Computed values

Crystal  Symmetry  Case  Functional  Remark  Mean atomic volume [Å³ per atom]  experiment
ClH  No. 62  at 1.5 GPa  r2SCAN+rVV10  -  16  ClH (Cmc21) at ambient pressure: volume 19.77 Å³/atom (diffraction)
magnesium lead beryllium telluride Mg2PbBe2Te5  No. 160  -  DFT (PBEsol)  -  30  -
Sc-Ru-Zn-Cd compound Sc8Ru2ZnCd  No. 139  -  DFT (PBEsol)  -  20  -
In4AlN3As2  Cm  -  HSE06 hybrid DFT  -  18  -
Cu4GeS8SiZn2  No. 5  -  HSE06 hybrid DFT  -  19  -
calcium bismuth titanium oxide CaBi2TiO6  No. 187  -  DFT (PBEsol)  -  15  -
C6HfSi4V  No. 8  -  MACE-MPA-0 (machine-learned potential)  -  12  -
copper indium telluride CuInTe2  No. 122  -  DFT-LDA  -  29  volume 29.33 Å³/atom (diffraction)
iron cobalt boride FeCo2B  No. 62  +0.5% biaxial strain in the (100) plane  MACE-MPA-0 (machine-learned potential)  -  10  -
Fe-Co-Pd-Ni compound Fe3CoPdNi  No. 99  -  EAM (force field)  doubtful: it relaxed to a cell whose proportions differ from the given one's by over 8%  12  -
SnPb5Se5Te  P3m1  -  PET-MAD-S 1.6 (machine-learned potential)  -  30  -
Os-Pd compound OsPd8  No. 139  -  DFT-LDA  doubtful  14  -
thallium manganese tin telluride Tl2MnSnTe4  No. 121  +1% biaxial strain in the (001) plane  r2SCAN meta-GGA  -  34  unstrained Tl2MnSnTe4 (I-42m): volume 31.72 Å³/atom (175 K, diffraction)
Te  No. 152  -  TPSSh  -  35  volume 34.00 Å³/atom (diffraction)
Ni-Cu compound Ni4Cu5  No. 139  -  EAM (force field)  -  11  -
IKO6Pt  No. 149  -  MACE-MPA-0 (machine-learned potential)  -  16  -
indium oxide In2O3  No. 12  +1.5% biaxial strain in the (001) plane  MACE-MPA-0 (machine-learned potential)  -  13  unstrained In2O3 (R-3c): volume 12.61 Å³/atom (diffraction)
Zn2GeO4  I-42d  -  MACE-MPA-0 (machine-learned potential)  -  13  Zn2GeO4 (R-3): volume 13.41 Å³/atom (diffraction)
scandium silver oxide ScAg2O4  No. 88  -  PET-OMat-S (machine-learned potential)  -  12  -
Ru-Mo compound Ru5Mo3  No. 123  -  r2SCAN meta-GGA  -  15  -
Sn2PtSe6  P-3m1  -  vdW-DF-C09  doubtful: it relaxed to a cell whose proportions differ from the given one's by over 8%  24  -
AlGa3SSe3  No. 156  +1.5% biaxial strain in the (0001) plane  PET-MAD-S 1.6+D3(BJ) (machine-learned potential)  -  24  -
AgBaFSe  No. 129  -  vdW-DF3-opt1  -  22  -
Mg2O4Si  No. 227  -  DFT-LDA  -  9  volume 9.36 Å³/atom (diffraction)